{"formula": "GaAl₄BP₆", "sg": "Cm, no. 8", "xc": "GFN1-xTB (tight binding)", "volume per atom [Å³/atom]": 19.9}
{"formula": "Hf₄ZrS₅Se₅", "sg": "P3m1, no. 156", "xc": "rVV10", "volume per atom [Å³/atom]": 24.3}
{"formula": "Cd₂HfO₄", "sg": "C2/m, no. 12", "case": "biaxially strained by +0.75% in the (001) plane", "xc": "r²SCAN", "volume per atom [Å³/atom]": 13.7}
{"formula": "MgZn₂Te₃", "sg": "Imm2, no. 44", "xc": "optB88-vdW", "volume per atom [Å³/atom]": 30.8}
{"formula": "BaTe3", "sg": "C2/m", "xc": "DFT-LDA", "volume per atom [Å³/atom]": 34.2}
{"formula": "RhPt", "sg": "I4₁/amd, no. 141", "xc": "GGA-PBEsol", "volume per atom [Å³/atom]": 14.3}
{"formula": "1T-niobium ditelluride", "xc": "rVV10", "volume per atom [Å³/atom]": 28.0, "experiment": "NbTe2 (C2/m): volume 26.20 Å³/atom (diffraction)"}
{"formula": "ZnCd₄SSe₄", "sg": "Imm2, no. 44", "xc": "Stillinger-Weber (force field)", "volume per atom [Å³/atom]": 26.0}
{"formula": "scheelite-type hafnium silicate", "xc": "OFR2", "volume per atom [Å³/atom]": 9.6, "experiment": "HfSiO4 (I41/amd): volume 10.73 Å³/atom (diffraction)"}
{"formula": "A15 V₃Pt", "case": "+1.5% [110] uniaxial strain", "xc": "GGA-PBEsol", "volume per atom [Å³/atom]": 13.5, "experiment": "unstrained V3Pt (Pm-3n): volume 13.95 Å³/atom (diffraction)"}
{"formula": "VW₂", "sg": "P3̄m1, no. 164", "xc": "LAK", "volume per atom [Å³/atom]": 15.6}
{"formula": "NiPt₃Co₄", "sg": "C222, no. 21", "xc": "r²SCAN", "volume per atom [Å³/atom]": 12.7}
{"formula": "kesterite CZTSe", "sg": "I4̄, no. 82", "case": "at 4.5 gigapascals", "xc": "GGA-PBEsol", "volume per atom [Å³/atom]": 21.4, "experiment": "Cu2ZnSnSe4 (I-42m) at ambient pressure: volume 22.93 Å³/atom (diffraction)"}
{"formula": "MgWRh₂", "sg": "P4/mmm, no. 123", "case": "biaxially strained by +1.5% in the (100) plane", "xc": "GGA-PBEsol", "volume per atom [Å³/atom]": 14.9}
{"formula": "Sc3Bi2", "sg": "R-3m", "xc": "HSE", "volume per atom [Å³/atom]": 27.0}
{"formula": "Pb₂CdS₂Se", "sg": "P1, no. 1", "xc": "PET-OMat-S (machine-learned potential)", "volume per atom [Å³/atom]": 27.8}
{"formula": "Na₂HgO₂", "sg": "I4/mmm, no. 139", "case": "-0.5% [100] uniaxial strain", "xc": "PET-OMAD-S+D3(BJ) (machine-learned potential)", "volume per atom [Å³/atom]": 14.6, "experiment": "unstrained Na2HgO2 (I4/mmm): volume 15.58 Å³/atom (diffraction)"}
{"formula": "CsRbNaAlH₆", "sg": "F4̄3m, no. 216", "case": "biaxially strained by -1% in the (001) plane", "xc": "GGA-PBEsol", "volume per atom [Å³/atom]": 14.4}
{"formula": "Zn₃Y₂Mn", "sg": "P4/mmm, no. 123", "xc": "HISS", "remark": "doubtful", "volume per atom [Å³/atom]": 20.7}
{"formula": "NaSc2BiO6", "sg": "R3", "xc": "revPBE0+SOC", "volume per atom [Å³/atom]": 12.9}
{"formula": "In₄GeBi₂S", "sg": "I4̄2m, no. 121", "xc": "SCAN+rVV10", "volume per atom [Å³/atom]": 32.2}
{"formula": "AgInTe2", "sg": "I-42d", "xc": "r²SCAN", "volume per atom [Å³/atom]": 34.1, "experiment": "volume 33.02 Å³/atom (diffraction)"}
{"formula": "BAl₂P₃", "sg": "Immm, no. 71", "xc": "MS0", "volume per atom [Å³/atom]": 14.1}
{"formula": "CsCdSb", "sg": "P63/mmc", "xc": "r²SCAN", "volume per atom [Å³/atom]": 40.9}